DFT (LDA) predicts that YCu (space group No. 221) has a V/N of 19 Å³/atom.
MACE-MPA-0+D3(BJ) (machine-learned potential) gives ordered Ga0.5Al0.5As (space group No. 156) a V/N of 23 Å³/atom.
When Sr2FeMoO6 (I4/mmm) at ambient pressure is measured, the volume is 12.28 Å³/atom (diffraction). PET-OMat-S (machine-learned potential) gives cubic strontium ferromolybdate (at a pressure of 2 GPa) a V/N of 12 Å³/atom.
PET-OMAD-S+D3(BJ) (machine-learned potential) gives ordered AlSe0.5S0.5 (space group No. 160) (-1.2% equibiaxial strain in (0001)) a V/N of 21 Å³/atom.
DFT (PBE) predicts that LiPt6Pd (space group No. 123) (-3% [001] uniaxial strain) has a V/N of 15 Å³/atom.
When Al (Fm-3m) is measured, the volume is 16.60 Å³/atom (diffraction). SevenNet-0 (machine-learned potential) predicts that hcp aluminum has a V/N of 16 Å³/atom.
rSCAN predicts that Pb3SnSe4 (space group No. 123) has a V/N of 29 Å³/atom.
SevenNet-0 (machine-learned potential) gives RuCoSn2 (space group No. 4) (-1% equibiaxial strain in (010)) a V/N of 17 Å³/atom.
In experiments on SnO2 (P42/mnm), the volume is 11.91 Å³/atom (diffraction). PET-OMat-S (machine-learned potential) predicts that rutile stannic oxide has a V/N of 13 Å³/atom.
PBE+D3(BJ) predicts that VPt2Se6 (space group No. 164) has a V/N of 20 Å³/atom.
DFT (r2SCAN) predicts that Ga2AlAs3 (space group P3m1) has a V/N of 23 Å³/atom.
PET-MAD-S 1.6 (machine-learned potential) gives chalcopyrite MgSiN2 (space group I-42d) (-2.25% uniaxial strain along [110]) a V/N of 10 Å³/atom.
rev-vdW-DF2 predicts that InB5P6 (space group No. 38) has a V/N of 17 Å³/atom.
PBE+D3 predicts that InGaAlN3 (space group No. 156) has a V/N of 13 Å³/atom.
PBE+D3(BJ) predicts that Sn3S5Se (space group No. 156) (-2.25% equibiaxial strain in (0001)) has a V/N of 22 Å³/atom.
PBEsol+U gives CrF3 (space group R-3c) (+3.6% biaxial strain in the (0001) plane) a V/N of 12 Å³/atom.
PET-OMat-S (machine-learned potential) gives Na4HgSb2 (space group R-3m) a V/N of 35 Å³/atom.
LDA+U gives SnNiPF (space group No. 123) a V/N of 16 Å³/atom.
When AuCrS2 (R3m) is measured, the volume is 18.78 Å³/atom (diffraction). DFT (PBE) gives AuCrS2 (space group No. 160) a V/N of 18 Å³/atom.
PET-OMAD-S (machine-learned potential) gives ordered GeS0.5Se0.25Te0.25 (space group No. 8) (-1.5% [001] uniaxial strain) a V/N of 22 Å³/atom.
PET-OMAD-S (machine-learned potential) gives Zn3Al2Ge3N8 (space group No. 35) (+1.5% equibiaxial strain in (001)) a V/N of 11 Å³/atom.
DFT (PBEsol) gives Cu2NiPbS4 (space group No. 82) (-1.6% [001] uniaxial strain) a V/N of 19 Å³/atom.
DFT (PBEsol) gives HfNbO4 (space group No. 7) a V/N of 11 Å³/atom.
DFT (PBEsol) predicts that Zn3InAlO6 (space group R3m) has a V/N of 12 Å³/atom.